formula & space group & case & functional & remark & result & measured \\
\hline
wurtzite CuI(10$\bar{1}$0) surface & - & 7.3 Å film & DFT (PBEsol) & - & ionization potential 4.65 eV & CuI (F-43m): ionisation energy = 6 eV (photoemission threshold) \\
tetragonal CsRbSe(100) surface & No. 129 & 11.5 Å film & DFT (PBEsol) & - & surface energy 0.20 J/m² & - \\
rhombohedral ordered In$_{0.5}$Ga$_{1.5}$O$_3$ & No. 146 & neutral O vacancy (V$_{\mathrm{O}}$) (site 2 of 2), 40-atom cell & B3LYP & - & computed largest gap near E$_F$ 2.764 eV; computed E$_{LUMO}$ − E$_{HOMO}$ 2.764 eV & In0.5Ga1.5O3 (alloy, monoclinic beta-Ga2O3 type (dominant), C2/m): band gap = 4.55 eV (film) \\
rhombohedral ordered CdS$_{0.6}$Se$_{0.2}$Te$_{0.2}$(11$\bar{2}$0) surface & No. 160 & 6.4 Å film & DFT (PBEsol) & - & mean nearest-neighbor separation 2.532 angstrom; film thickness t from the outermost nuclear positions 5.149 angstrom; minimum atomic pair distance r$_{min}$ 2.454 angstrom & - \\
Sc2AlN3 & C2/c & (010) surface, 9.3 Å film & PET-OMat-S (machine-learned potential) & - & surface energy 2.35 J/m² & - \\
trigonal NbSnS$_4$ & No. 164 & - & DFT-LDA & - & formation enthalpy -0.83 eV/atom & - \\
hexagonal ordered Ta$_{0.5}$Nb$_{0.5}$P(11$\bar{2}$0) surface & No. 187 & 6.6 Å film & PET-OMAD-S (machine-learned potential) & - & surface energy 2.48 J/m² & - \\
tetragonal MnFePtCo & No. 99 & - & PET-OMat-S (machine-learned potential) & - & V/N 13.2 A^3/atom & - \\
ZnSnO3 & C2/m & (100) surface, 12.6 Å film & HSE06@PBE & - & computed lowest direct bandgap 2.229 eV & bulk ZnSnO3 (R-3): band gap = 3.7 eV (powder, optical absorption) \\
MoW2Sn6 & C222 & - & DFT-LDA & - & v$_t$ (polycrystal) 2.642 km s⁻¹; elastic Debye temperature θ$_D$ 329.7 K & - \\
tetragonal NaMgAs(001) surface & No. 129 & 7.2 Å film & HSE03 & - & computed electronic band gap 1.48 eV & - \\
tetragonal DyMn$_2$Si$_2$(100) surface & No. 139 & 3.9 Å film & DFT (PBEsol) & - & surface energy 2.21 J/m² & - \\
orthorhombic AlGa$_2$N$_3$ & No. 36 & - & WC & - & alloy formation enthalpy from the P63mc parent compounds GaN and AlN -1.119 meV/atom & - \\
ordered Sn$_{0.5}$Ge$_{0.5}$S$_2$ & - & Ge-site Al (Al$_{\mathrm{Ge}}$) in a sheet, 16.7% Al & DFT (PBEsol) & doubtful & total spin magnetic moment of the cell 0.440 μ_B; maximum atom-resolved spin moment 0.015 μ_B & - \\
wurtzite-derived MgGeN$_2$(010) surface & - & 6.6 Å film & DFT (PBE) & - & computed lowest direct bandgap 2.121 eV & MgGeN2 (Pna21): band gap = 4.28 eV (film, optical transmittance) \\
NiPO₃ & C2/m & isolated sheet, 2-layer slab & DFT-LDA & not the ground state & computed electronic band gap 0.32 eV & - \\
monoclinic ordered Sb$_2$Se$_{0.5}$S$_{2.5}$ & No. 8 & two-dimensional (2D) nanosheet, 2 layers & PBE0@PBE & doubtful & CBM depth below vacuum 4.45 eV & - \\
Sr2HfSnO6 & C2/m & F substituting for O (3-fold site), 4.17% F & HSE06+D3(BJ) & doubtful & total spin magnetic moment of the cell 0.500 μ_B; maximum atom-resolved spin moment 0.072 μ_B & - \\
NaTl-type LiZn & Fd-3m & (111) surface, 17.8 Å film & DFT (PBE) & - & mean nearest-neighbor separation 2.621 angstrom; film thickness t from the outermost nuclear positions 16.91 angstrom; minimum atomic pair distance r$_{min}$ 2.569 angstrom & - \\
CoNi3Si8 & Pmmm & neutral Si vacancy (next to 4 Ni), 24-atom cell & DFT (PBEsol) & - & density of states N(E) averaged over approximately E$_F$ ± 0.4 eV 0.261 states/eV per atom & - \\
WMoSe3Te & P3m1 & As substituting for Te, 1 in 4 & DFT (PBE) & doubtful: it includes the strain energy of another functional's geometry & substitutional energy 0.51 eV & - \\
tetragonal BaPbSr$_2$Hf$_4$O$_{12}$ & No. 139 & - & HSE06 hybrid DFT & doubtful: it includes the strain energy of another functional's geometry & alloy formation enthalpy from the P4/mmm parent compounds BaSrHf$_2$O$_6$ and PbSrHf$_2$O$_6$ -0.073 meV/atom & - \\
tetragonal Pt$_2$CuAl$_6$ & No. 139 & - & SevenNet-0 (machine-learned potential) & without LO-TO splitting & maximum zone-center phonon frequency (no LO-TO splitting) 294 cm⁻¹ & - \\
wurtzite AlN & P63mc & (10-10) surface, 13.6 Å film & r²SCAN+D3(BJ) & - & ionization potential 5.80 eV & AlN (P63mc): ionisation energy = 9.5 eV (air-exposed epitaxial film, unchanged after sputter and anneal, synchrotron ARUPS) \\
MoP & P-6m2 & (11-20) surface, 6.4 Å film & DFT (PBEsol) & doubtful: it includes the strain energy of another functional's geometry & surface energy 2.68 J/m² & - \\
trigonal GeSi$_4$C & No. 156 & Ge-site Al (Al$_{\mathrm{Ge}}$), 1 in 4 & r2SCAN meta-GGA & - & density of states N(E) averaged over approximately E$_F$ ± 0.4 eV 0.104 states/eV per atom & - \\
hcp Mn(0001) surface & No. 194 & 16.1 Å film & r2SCAN meta-GGA & doubtful & density of states N(E) averaged over approximately E$_F$ ± 0.2 eV 1.065 states/eV per atom & - \\
CuInTe2 & I-42d & Sn substituting for In, 1 in 8 & DFT (PBE) & - & lattice parameter a 6.317 angstrom; lattice parameter c 12.65 angstrom; average of the 4 shortest interatomic distances from the doping site 2.967 angstrom; relative variation of the volume per atom 0.714 % & - \\
YGe2TaO8 & I-4m2 & - & DFT (PBE) & - & formation enthalpy -2.37 eV/atom & - \\
Ba3MgNb2O9 & P-3m1 & neutral Ba vacancy (site 1 of 2), 30-atom cell & DFT-LDA & - & total spin magnetic moment of the cell 1.964 μ_B; maximum atom-resolved spin moment 0.363 μ_B & - \\
hexagonal ordered Ta$_{0.5}$Nb$_{0.5}$N & No. 187 & Ta-site Hf (Hf$_{\mathrm{Ta}}$), 1 in 8 & DFT (PBE) & - & lattice parameter a 2.963 angstrom; lattice parameter c 11.57 angstrom; average of the 6 shortest interatomic distances from the doping site 2.269 angstrom; relative variation of the volume per atom 0.522 % & - \\
monoclinic ordered GaP$_{0.5}$Sb$_{0.5}$ & No. 6 & - & MACE-MPA-0 (machine-learned potential) & - & formation enthalpy -0.25 eV/atom & - \\